We ran DFT (PBEsol) on α-quartz silica (+2.4% biaxial strain in the (0001) plane) (remark: without LO-TO splitting) and found that its top optical phonon is 1148 cm-1. Measurements on unstrained SiO2 (P3221) find a highest zone-centre phonon of 1157 cm⁻¹ (1.5 K, infrared reflectivity fit).

When ZrTi₂Ta₂N₅ [R3m] is calculated with AM05 (remark: doubtful: it includes the strain energy of another functional's geometry), the energy of formation is -1.70 eV/atom.